DFT results

LDA (VWN) run on NbMoCo6 [P-6m2], uniaxial ε_[0001] = -2.25%, ε_⊥ = 0 (remark: doubtful) finished: near-Fermi-level density of states (DOS, window half-width ≈ 0.2 eV) = 1.006 states/eV per atom, largest on-site spin moment = 0.000 Bohr magnetons
DFT-PBEsol run on HgZnSSe [R3m], +3% biaxial strain in the (0001) plane, other dimensions held finished: strain-induced change in total energy = 16.36 meV per atom, direction-averaged in-plane stress σ_ip (positive for tension) = 3.709 GPa
DFT-r2SCAN run on Fe3Ni [Pm-3m], fixed Fe3Pt cell (remark: doubtful) finished: average Fermi velocity = 2.823 10⁵ m/s
PBE+D3(BJ) run on gallium(II) telluride [R3m] finished: density ρ = 5.502 g cm⁻³, average nearest-neighbor distance = 2.563 Å, lattice parameter a = 4.081 Å, length of lattice vector c = 24.78 Å, minimum distance from Ga to any other atom = 2.447 Å [expt.: GaTe (monoclinic, C2/m): density = 5.44 g/cm³]
GFN1-xTB (tight binding) run on Co3NiSi8 [Pm-3m] finished: V/N = 13.9 Å³/atom
Stillinger-Weber (force field) run on ordered CdSe0.5Te0.5 [Pmn2_1] finished: V/N = 30.7 Å³/atom
DFT-PBEsol run on K3B2Nb3O12 [P31m] finished: calculated VBM–CBM gap = 2.35 eV
DFT-r2SCAN run on Cd2HgF6 [P-3m1], under biaxial strain of +3% in the (0001) plane, other dimensions fixed finished: electron effective mass = 0.42 mₑ
DFT-PBEsol run on CaF2 [Fm-3m] finished: lowest zone-centre optic mode frequency (negative when imaginary) = 250.3 1/cm, direction-averaged optical dielectric constant = 2.316 [expt.: electronic permittivity = 2.047 (fluorite, 80 K)]
DFT-PBE run on Ta6Cr3Mn3C2 [Imm2] finished: formation energy = -0.32 eV per atom
DFT (LDA) run on Pb4SnS4Te [R3m] finished: V/N = 25.6 Å³/atom
GFN1-xTB (tight binding) run on wurtzite GaN [P63mc] finished: V/N = 13.0 Å³/atom [expt.: volume = 11.52 Å³/atom (diffraction)]